At the PET-OMat-S (machine-learned potential) level, FeCoSnSi3 (C2) shows a S-wave velocity of the polycrystalline material of 3.494 km/s and a Debye temperature (elastic) of 483.2 K.

According to r2SCAN+D3(BJ)-ATM, orthorhombic OPdRb2Se (Imm2) has an E_f of -1.0 eV atom⁻¹.

At the PBEsol level, Cs2CdS2 (Ibam) (+1.6% biaxial strain in the (010) plane) shows a lowest optical phonon frequency at Γ (imaginary shown as negative) of 36.27 cm-1, a direction-averaged optical dielectric constant of 4.172 and a long-wavelength refractive index n∞ averaged over polarisation directions of 2.042.

According to PET-OMat-S (machine-learned potential), tetragonal Cr2IrRu5 (I4/mmm) (remark: not the ground state) has an atomic volume of 13 Å^3/atom.

At the HSE06 level, tetragonal CuPS3 (P4_2/mnm) (+3.6% axial strain along [001] at fixed cross-section) shows a calculated VBM–CBM gap of 2.3 eV. Experimentally, unstrained CuPS3 (P42/mnm) has a band gap of 2.2 eV (298 K, UV-vis diffuse reflectance).

At the r2SCAN level, beta-TaNO (P21/c) (-2% biaxial strain in the (001) plane) shows an a-axis length of 4.871 angstrom, a cell length b of 4.934 angstrom, a cell parameter along the c axis of 5.252 angstrom, a calculated density of 11.23 g cm⁻³, a nearest-neighbor distance averaged over all atoms of 1.992 angstrom and a minimum distance from Ta to its nearest neighbors of 1.974 angstrom. Experiment gives TaNO (P21/c) a = 4.968, b = 5.037, c = 5.185 Å (powder, on the paper's own axes).

According to r2SCAN, ZnCd2Se3 (Cc) (remark: doubtful) has an ε(0) of 10.

At the r2SCAN level, monoclinic ordered Al0.6Ga0.4Sb0.4As0.6 (Cm) shows an average electron effective mass of 0.27 m_e.